PBEsol predicts that Pd₇Se₂ in P2₁/c, monoclinic has a volume of 15.3 Å³/atom. Experiment gives it a volume of 15.45 Å³/atom (diffraction).
r2SCAN+rVV10 gives In8RuP6As3 in Cm (far pair) (remark: doubtful) an interaction energy of the pair (negative for attraction) of -0.138 eV.